Within r2SCAN+U+rVV10, CrXeF6 (space group P2_1/c) is found to have an incompressibility of 18 GPa.
Within r2SCAN+rVV10, SrGeSe2 (space group C2/c) is found to have a modulus of elasticity in shear of 18.0 GPa, a Young's modulus of 46.2 GPa, a lateral contraction ratio ν of 0.28, a calculated density of 4.68 g/cc, an inverse volume compressibility of 35.2 GPa and a universal anisotropy index A^U of 3.1.
Within r2SCAN, Lu4Zr3O12 (space group P-1) is found to have an average Bader volume of Lu of 11.7 Å3, an average Bader volume of Zr of 10.3 Å3 and an average Bader volume of O of 13.7 Å3.
Within r2SCAN, TlNd2 (space group P6_3/mmc) is found to have a CIELAB lightness L* of 76, an a* (CIELAB colour) of -3, a color parameter b* of 5 and a colour coordinate C* (CIELAB) of 6.
Within r2SCAN, ReRb3Cs2O6 (space group C2/m) is found to have a Vzz(Cs) of -16.3 ×10²¹ V/m², a η of the EFG at Cs of 0.59, an absolute value of eQV_zz/h at the cesium nucleus of 1.35 MHz, a highest Cs NQR frequency of 0.279 MHz, a Vzz(Re) of 2.30 ×10²¹ V/m² and a η of the EFG at Re of 0.43.
OsNiBa2O6 (space group P-3m1) was studied in r2SCAN, where its ΘCW equals 155 K.
WRhPt3 (space group C2/c) was studied in r2SCAN, where its calculated bandgap energy equals 0.00 eV.
C11H10N2O2S2 (space group P-1) was studied in r2SCAN+rVV10, where its incompressibility equals 14 GPa.
C5H11NNiO7S (space group P2_1) was studied in r2SCAN+rVV10, where its occupation n_2p per C atom equals 2.4, its centre of gravity of the occupied C 2p states with respect to the top of the valence band equals -6.19 eV, its occupation n_2p per O atom equals 4.9, its centre of gravity of the occupied O 2p states with respect to the top of the valence band equals -4.58 eV, its occupation n_3p per S atom equals 4.0 and its centre of gravity of the occupied S 3p states with respect to the top of the valence band equals -2.33 eV.
Within r2SCAN+rVV10, C14H15N5O4 (space group P-1) is found to have a calculated Eg^dir of 1.22 eV.
Within r2SCAN+rVV10, Sn2Y6SbSe3 (space group C2/m) is found to have a C11 of 152 GPa, a C12 of 27.1 GPa, a C13 of 22.8 GPa, a C22 of 113 GPa, a C23 of 59.2 GPa and a C33 of 120 GPa.
Zn7CuLa2 (space group P-4m2) was studied in r2SCAN, where its density of states at the Fermi level equals 0.59 per eV per atom.
Within r2SCAN, BiInPd4 (space group C2/m) is found to have an imaginary part of the dielectric constant due to interband transitions at 0.5 eV of 64, an imaginary part of the dielectric constant due to interband transitions at 0.75 eV of 47, an imaginary part of the dielectric constant due to interband transitions at 1 eV of 36, an imaginary part of the dielectric constant due to interband transitions at 1.25 eV of 30, an imaginary part of the dielectric constant due to interband transitions at 1.5 eV of 25 and an imaginary part of the dielectric constant due to interband transitions at 2 eV of 15.
PtGdGe2 (space group Immm) was studied in r2SCAN, where its C44 equals 72.9 GPa, its C55 equals 43.1 GPa and its C66 equals 60.0 GPa.
C4H4N4Cl2 (space group P2_1/c) was studied in r2SCAN+rVV10, where its convex hull distance ΔE_hull equals 189 meV/atom, its cohesive energy of the solid equals 4.58 eV/atom and its calculated density equals 1.87 g/cc.
Within r2SCAN+rVV10, As2Te2S (space group P-1) is found to have a C45 of -3.5 GPa, a C46 of -2.4 GPa and a C56 of 0.3 GPa.
Ni3S (space group C2/m) was studied in r2SCAN, where its magnetic moment per atom equals 0.00 Bohr magnetons per atom.
Within r2SCAN + spin-orbit coupling, BaPb2(BO3)2 (space group P-3) is found to have a magnitude of the valence-band spin splitting of 0.00 meV, a valence-band linear Rashba/Dresselhaus spin-splitting coefficient of 0.00 eV Å, a conduction-band spin splitting of 0.00 meV and a conduction-band spin-splitting coefficient α of 0.00 eV Å.
C6H14Cl2Na2O9S2 (space group C2/c) was studied in r2SCAN+rVV10, where its cell volume per atom equals 10.6 Å³/atom. In experiments on it, the volume is 11.29 Å³/atom (293 K, diffraction).
Within r2SCAN, AlCr4Hf (space group F-43m) is found to have a density of states at the Fermi level of 1.05 per eV per atom.
Within r2SCAN+rVV10 shifted to the HSE06 gap, Ag3CuS2 (space group R-3m) is found to have a calculated optical absorption onset relative to Eg of 0.44 eV, a photon energy at which the direct absorption coefficient reaches 10 μm⁻¹ of 3.40 eV, a direct optical absorption coefficient α at λ = 589 nm of 0.00 per μm and a photovoltaic efficiency limit of a 0.5 μm film from direct optical transitions of 4.5 %.
AlFe2 (space group Cmcm) was studied in r2SCAN, where its plasma energy ħω_p equals 5.17 eV, its rms electron group velocity at EF equals 5.33 ×10⁵ m/s, its λ × ρ0 equals 11.7 ×10⁻¹⁶ Ω m², its minimum plasma energy ħω_p equals 4.88 eV, its highest plasma frequency ωp in any direction equals 5.53 eV and its product of bulk resistivity and mean free path (ρ0λ) along the optimal axis equals 11.7 ×10⁻¹⁶ Ω m².
Within r2SCAN, Pd3Te4 (space group C2/m) is found to have a bare Drude plasma energy of 4.11 eV, a minimum unscreened ħω_p over polarizations of 3.68 eV, a plasmonic FOM (−Re ε/Im ε) at 633 nm of 0.91, an αs (opaque sample) of 29 %, a daylight transmittance of a 10 nm film of 30 % and an average interband dielectric loss factor ε″ over the 800–2500 nm band of 57.
Within r2SCAN, LaSc3Al8 (space group R3m) is found to have a volume-normalised absorption cross-section of a small spherical particle in water over 400–700 nm of 13 μm²/μm³ and a volume-normalised absorption cross-section of a small spherical particle in water over 700–1350 nm of 3.6 μm²/μm³.
Within r2SCAN, PtPd3La2As4 (space group P-4m2) is found to have a reflectance at a wavelength of 450 nm of 46 %, a reflectance at a wavelength of 550 nm of 45 %, a reflectance at a wavelength of 633 nm of 43 % and a reflectance at a wavelength of 650 nm of 43 %.
Cu2MnV3P6O24 (space group P1) was studied in r2SCAN+U, where its E_form equals -2.27 eV/atom.
MgAuBi (space group F-43m) was studied in r2SCAN+rVV10, where its modulus of elasticity in shear equals 22.8 GPa, its Young's modulus equals 61.9 GPa, its lateral contraction ratio ν equals 0.36, its calculated density equals 9.87 g/cc, its inverse volume compressibility equals 73.4 GPa and its universal anisotropy index A^U equals 0.25.
Within r2SCAN, In2ZnMgLa (space group I-4m2) is found to have a ρλ along the worst axis of 35.1 ×10⁻¹⁶ Ω m².
HfPuBa2O6 (space group R-3) was studied in r2SCAN, where its Pu-site μ_spin magnitude (incl. SOC) equals 3.36 Bohr magnetons.
Within r2SCAN+U shifted to the HSE06 gap, Fe2Mg3O5 (space group P-1) is found to have a 589 nm refractive index along an indicatrix axis inclined at 49° to b of 1.92, a refractive index (589 nm, 53° from c) of 1.95 and an index of refraction at 589 nm along a principal axis tilted 23° from a of 1.98.
Al2RhY (space group Cmcm) was studied in r2SCAN, where its volume-normalised absorption cross-section of a small spherical particle in water over 400–700 nm equals 19 μm²/μm³ and its volume-normalised absorption cross-section of a small spherical particle in water over 700–1350 nm equals 6.1 μm²/μm³.
Within r2SCAN, Cu3InO6 (space group Cmmm) is found to have a cell volume per atom of 10.4 Å³/atom.